Simulation summary

CdSnS₂ [R3̄m, #166] by HISS -> volume 22.2 Å³/atom
Ti₂WC₂Si [P6₃mc, #186] by HSE06 -> computed band gap 0.00 eV
ScBrI₂ [Cm, #8] by BEEF-vdW -> energy of formation -1.50 eV/atom
Rb₄OCl₂ [I4/mmm, #139] by N12 -> volume 34.8 Å³/atom
ZrNi₂In [P6₃/mmc, #194] by PBEsol -> lowest optical phonon at the zone centre (negative if imaginary) 88.77 cm⁻¹, resistivity from phonons at 300 K (in the basal plane) 17.85 μΩ cm, resistivity from phonons at 300 K (along c) 20.17 μΩ cm, electron-phonon coupling constant λ 0.310, electrons' mean free path at 300 K 6.324 nm
Sr₄GeS₅ [I4, #79] by PET-OMat-S (machine-learned potential) -> volume 26.9 Å³/atom
WZ gallium arsenide by HSE06 (remark: doubtful: it includes the strain energy of another functional's geometry) -> energy relative to the zinc blende structure 10.66 meV/atom
NaLi₂MoF₆ [R3̄, #148], under uniaxial strain of +1.5% in the [0001] direction by HSE06 -> largest spin moment on one atom 2.012 μB, energy relative to the unstrained cell 0.667 meV/atom, uniaxial stress, positive in tension 1.188 GPa
CuPdAs [P4/nmm] by PBEsol -> energy of formation -0.15 eV/atom
Ti4ZrRh [P4/mmm] by PBEsol -> lowest optical phonon at the zone centre (negative if imaginary) 91.70 cm⁻¹, resistivity from phonons at 300 K (in the basal plane) 32.09 μΩ cm, resistivity from phonons at 300 K (along c) 88.67 μΩ cm, electron-phonon coupling constant λ 0.589, electrons' mean free path at 300 K 2.951 nm
Ga₂Al₅As₅Sb₂ [R3m, #160] by PET-OMat-S (machine-learned potential) -> bulk modulus 60 GPa
ZnPbP₂ [I4̄2d, #122], under biaxial strain of +3% in the (001) plane by PBEsol -> energy relative to the unstrained cell 11.29 meV/atom, mean in-plane stress, positive in tension 2.503 GPa
Pb₃S₂Se [P3̄m1, #164] by PBEsol -> volume 26.6 Å³/atom
VRh₂Ag [Ama2, #40] by PBEsol -> lowest optical phonon at the zone centre (negative if imaginary) 29.50 cm⁻¹
Au₂CrO₂ [P3̄m1, #164], under biaxial strain of +1% in the (0001) plane by r2SCAN+rVV10 -> volume 13.1 Å³/atom
TaVCu₆Zn₄ [I4/mmm, #139], +1.2% [110]/[001] shear strain by PBEsol (remark: without LO-TO splitting) -> top optical phonon 283 cm-1
Al₅P₄Sb [I4̄m2, #119] by PBEsol -> volume 22.0 Å³/atom
CsPdI₃ [C2/m, #12] by r2SCAN (remark: without LO-TO splitting) -> top optical phonon 214 cm-1
ScAuSe₂ [P3̄m1, #164] by HSE06 -> energy of formation -1.07 eV/atom
In₃AlP₂As₂ [Cmm2, #35] by r2SCAN -> energy of formation -0.45 eV/atom
MgZn₃Se₂Te₂ [P3m1, #156], under biaxial strain of -1.2% in the (0001) plane by r2SCAN+D3(BJ) -> computed smallest direct gap 1.290 eV
Ba₂SrY [Pmmm, #47] by PET-MAD-S 1.6 (machine-learned potential) (remark: without LO-TO splitting) -> top optical phonon 106 cm-1
SrCaHgF₆ [Imm2, #44] by LDA -> mean electron mass 0.63 m_e
Rb₂Au₂SeS [Amm2, #38] by PET-OMat-S (machine-learned potential) -> volume 34.3 Å³/atom
Na₂HOCl [P2₁/m, #11] by mTASK -> mean electron mass 0.52 m_e
InSnCu₄ [F4̄3m, #216], in the unit cell of InNbCu₄ by HSE06 (remark: without LO-TO splitting) -> top optical phonon 307 cm-1
Ta₂Co [I4/mcm, #140], under biaxial strain of -1% in the (110) plane by r2SCAN -> lattice constant a 6.084 Å, lattice constant c 4.916 Å, density 15.37 g/cm³, mean distance to the nearest neighbour 2.548 Å, shortest distance from Co to its first shell of neighbours 2.458 Å, longest distance from Co to its first shell of neighbours 2.608 Å; vs measured: unstrained Ta2Co (I4/mcm): a = 6.116, c = 4.969 Å (diffraction)
Ti₄CdAg [P4/mmm, #123] by HISS -> computed band gap 0.00 eV
V₂Pt₃ [I4/mmm, #139] by AM05 -> energy of formation -0.57 eV/atom
Pd₂B [Pnnm, #58], under biaxial strain of -2.4% in the (100) plane by r2SCAN -> volume 12.5 Å³/atom; vs measured: unstrained Pd2B (Pnnm): volume = 12.47 Å³/atom (diffraction)
ZnCd₂STe₂ [P3m1, #156] by r2SCAN -> computed smallest direct gap 0.343 eV
Ba3Al2MoO9 [P-3m1] by HSE06 (remark: without LO-TO splitting) -> top optical phonon 766 cm-1